Simulation summary

compound, space group, case, lab value, theory, remark, V/N [Å³ per atom]
Mg2CdGeS4, Cm, +1% biaxial strain in the (001) plane, -, rev-vdW-DF2, -, 19
orthorhombic MoS₈V₂, "Cmm2, #35", 0.5 GPa, -, rev-vdW-DF2, -, 25
Nb2MoCo6Al3, P4/mmm, -, -, MACE-MPA-0 (machine-learned potential), -, 13
tetragonal B₂CdO₄, "I4/m, #87", -, -, MACE-MPA-0 (machine-learned potential), -, 11
orthorhombic CGaV₃, "Cmcm, #63", -, -, TM, doubtful: the cell isn't fully relaxed, 12
tetragonal ordered PbS₀.₂₅Te₀.₇₅, "P4/mmm, #123", -1% [001] uniaxial strain, -, GFN1-xTB (tight binding), -, 28
monoclinic AsC₄P₃Ti₂V₆, "Cm, #8", -, -, DFT-r2SCAN, -, 12
rhombohedral Al₆As₇B, "R3m, #160", -, -, DFT-PBEsol, -, 22
orthorhombic BiLa₂O₄Te₂Y, "Amm2, #38", -2% [010] uniaxial strain, -, DFT-r2SCAN, -, 21
triclinic Ag₂BaSe₃SnTe, "P1, #1", "(001) biaxial strain, ε = -3%", -, DFT-r2SCAN, -, 29
tetragonal AgCu, "P4/mmm, #123", -2% [100] uniaxial strain, -, PET-OMAD-S (machine-learned potential), -, 14
orthorhombic Ga₂MgPt₄Zr, "Amm2, #38", -, -, DFT-PBEsol, -, 16
cubic AgBC₄N₄, "P-43m, #215", -, -, DFT (LDA), -, 18
CuGaO2, Pna21, -0.8% uniaxial strain along [001], "unstrained CuGaO2 (Pna21): volume = 11.90 Å³/atom (293 K, diffraction)", DFT-PBEsol, -, 12
CuSnZn2O4, Imm2, -, -, rev-vdW-DF2, -, 16
CuV2O6, P-1, -, -, PET-OMat-S (machine-learned potential), -, 14
tetragonal Al₂Ca₂Cu₅, "P4/mmm, #123", -, -, PET-OMAD-S (machine-learned potential), -, 17
trigonal Pd₂SbTe₃, "P-3m1, #164", -, -, rev-vdW-DF2, -, 26
tetragonal Cr₃V₂, "I4/mmm, #139", -, -, DFT-PBEsol, -, 12
MgZn3SeTe3, R3m, -, -, SG4, -, 28
Heusler MnRh₂Si, -, -, -, DFT (LDA), -, 13
Pd6CuAuIn2, P-1, +0.8% biaxial strain in the (001) plane, -, DFT-PBEsol, -, 16
tetragonal Al₅TiW₂, "P4/mmm, #123", -0.5% [110] uniaxial strain, -, EAM (force field), -, 17
Cs2Hg2Br2I3Cl, Pm, -0.8% uniaxial strain along [001], -, DFT-r2SCAN, -, 45